First-principles data

Within rMS-RPBEl, In substituting for Al in Ta5AlSi2 (space group Fmmm) (1 in 4) (remark: doubtful: it includes the strain energy of another functional's geometry) is found to have a ΔE_sub of 1.21 eV.
Within HSE06, K₂Sb₂SSe₃ (space group P1, no. 1) is found to have a lattice parameter a of 6.559 Å, a lattice constant b of 6.696 Å, a lattice parameter c of 7.138 Å, a crystallographic density Dx of 3.670 g/cm³, a mean nearest-neighbour distance of 2.714 Å and an average distance between Se and its 2 nearest neighbours of 2.724 Å.
Within MACE-MPA-0 (machine-learned potential), As on the S site (next to 6 Mg) in Mg₆CdZnS₈ (space group P4/mmm, no. 123) (1 of 16 replaced) is found to have a ΔE_sub of 2.27 eV.
Ti₄Cu₃Ag₃ (space group Amm2, no. 38) was studied in HSE06 (remark: not the ground state), where its E_f equals 0.07 eV/atom.
A (110)-oriented surface of Pd₈Si₂S (space group C2/m, no. 12) (thickness t = 7.6 Å) was studied in GGA-PBEsol (remark: doubtful: the cells may differ in a second way, such as a distortion that only some of them made, so their differences needn't come from the stated change), where its work function φ equals 4.95 eV.
Within GGA-PBEsol, CuInSn (space group F4̄3m, no. 216) is found to have an atomic volume of 21.0 Å3/atom.
Within HSE06, Sr2Zn6In (space group P-3m1) is found to have a theoretical bandgap of 0.00 eV.
A (100)-oriented surface of AgZn₂GaO₄ (space group I4̄2m, no. 121) (thickness t = 9.6 Å) was studied in HSE06, where its surface energy per unit area equals 1.18 J m-2.
Within r²SCAN, a (001)-oriented film of Ni₃Bi₂Te₂ (around 12 Å in thickness, indices relative to the ordered structure's axes, outermost Bi exchanged for As) is found to have a density of electronic states g(E) within roughly 0.2 eV on either side of the Fermi level of 0.585 states/eV per atom.
A (112̄0)-oriented surface of Ba₂Zn₂SiSn (space group P6̄m2, no. 187) (thickness t = 9.0 Å) was studied in r²SCAN, where its ionisation energy equals 3.20 eV.
A neutral Se vacancy (next to 1 Al) in a sheet of InAlSe3 (45-atom cell) was studied in LDA (remark: doubtful), where its ionisation energy equals 6.17 eV.
Within r²SCAN, Ga on the Hg site (site 2 of 2) in Hg₂GeSe₄ (space group I4̄, no. 82) (1 of 10 replaced) is found to have a lattice parameter a of 5.808 Å, a lattice parameter c of 11.30 Å, a mean dopant-site bond length (CN = 4) of 2.453 Å and a change in average atomic volume of 0.069 %.
Within HSE06, neutral interstitial B in CsZn₂BO₃Cl₂ (space group R32, no. 155) (36 atoms/cell) is found to have a theoretical widest band gap in the vicinity of the Fermi level of 2.477 eV, a theoretical energy gap between occupied and unoccupied states of 2.014 eV, a net μ_spin per cell of 1 μB and a maximum atom-resolved spin moment of 0.108 μB.
A (100)-oriented surface of ordered In₀.₅Al₀.₅S (space group C2, no. 5) (thickness t = 5.0 Å) was studied in HSEsol, where its ionisation energy equals 6.11 eV.
A (010)-oriented surface of NbPtGe (space group Pnma, no. 62) (thickness t = 9.8 Å) was studied in r²SCAN, where its surface energy per unit area equals 2.01 J m-2.
The (010) surface of Sc5BiTe4 (space group Immm) (11.7 Å film) was studied in EV93, where its density of electronic states g(E) within roughly 0.2 eV on either side of the Fermi level equals 0.698 states/eV per atom.
Within PET-MAD-S 1.6 (machine-learned potential), Au₃Ag₂In (space group Pmmn, no. 59) is found to have an atomic volume of 18.3 Å3/atom.
In substituting for Zn in AgZnGa (space group I4mm) (1 in 9) was studied in SOGGA11, where its density of electronic states g(E) within roughly 0.4 eV on either side of the Fermi level equals 0.252 states/eV per atom.
Sc₅Au₄In (space group P4/mmm, no. 123) was studied in PET-MAD-S 1.6 (machine-learned potential) (remark: without LO-TO splitting), where its highest-frequency Γ mode without LO–TO splitting equals 240 cm⁻¹.
Within r²SCAN, the (110) surface of Co2NiB (space group I-4) (11.8 Å film) is found to have a maximum atom-resolved spin moment of 1.827 μB.
Mo₂RhNi (space group I4/mmm, no. 139) was studied in MACE-MPA-0 (machine-learned potential), where its E_f equals -0.09 eV/atom.
Ba₂CaBiO₆ (space group R3̄, no. 148) was studied in AM05, where its density of electronic states g(E) within roughly 0.4 eV on either side of the Fermi level equals 0.814 states/eV per atom.
Si on the P site in dittmarite-type KH₂CoPO₅ (1 of 4 replaced) was studied in HSE06 (remark: doubtful: the cell isn't fully relaxed), where its theoretical widest band gap in the vicinity of the Fermi level equals 1.837 eV, its theoretical energy gap between occupied and unoccupied states equals 1.837 eV, its net μ_spin per cell equals 13 μB and its maximum atom-resolved spin moment equals 3.151 μB.
A neutral S vacancy (site 2 of 5) in W2Sn2S7Se (space group Cm) (36-atom cell) was studied in HISS, where its density of electronic states g(E) within roughly 0.4 eV on either side of the Fermi level equals 0.183 states/eV per atom.
A neutral As-on-In antisite (site 5 of 6) in In₆GaAs₅Sb₂ (space group Cm, no. 8) (42 atoms/cell) was studied in r²SCAN0, where its theoretical widest band gap in the vicinity of the Fermi level equals 0.306 eV and its theoretical energy gap between occupied and unoccupied states equals 0.306 eV.
Within HSE06, a neutral S monovacancy (site 2 of 9) in a sheet of HfSn₄S₉Se (30 atoms/cell) is found to have a theoretical widest band gap in the vicinity of the Fermi level of 0.952 eV and a theoretical energy gap between occupied and unoccupied states of 0.952 eV.
Y₂Fe₃Al (space group P6₃/mmc, no. 194) was studied in GGA-PBEsol, where its polycrystalline transverse sound velocity equals 2.646 km/s and its θD from elastic constants equals 350.5 K.
A 2D sheet of GeI₂ (space group R3̄m, no. 166) (3L) was studied in GGA-PBEsol, where its theoretical min. direct gap equals 2.028 eV. Measurements on bulk GeI2 (P-3m1) find a band gap of 2.59 eV (optical measurement).
C on the N site in Sc₄Ge₂N (space group I4/mmm, no. 139) (1 of 5 replaced) was studied in r²SCAN, where its lattice parameter a equals 4.260 Å, its lattice parameter c equals 14.20 Å, its mean dopant-site bond length (CN = 6) equals 2.205 Å and its change in average atomic volume equals 0.779 %.
Within r²SCAN, La₉In₃N₂ (space group P3̄m1, no. 164) is found to have a lattice parameter a of 7.279 Å and a lattice parameter c of 8.919 Å.
Within r²SCAN, Ba₂HfZr₂O₈ (space group C2/m, no. 12) is found to have a θD from elastic constants of 347.6 K.
Within DD-r²SCANH, NaBTiO₄ (space group I4̄, no. 82) is found to have a theoretical widest band gap in the vicinity of the Fermi level of 7.841 eV and a theoretical energy gap between occupied and unoccupied states of 7.841 eV.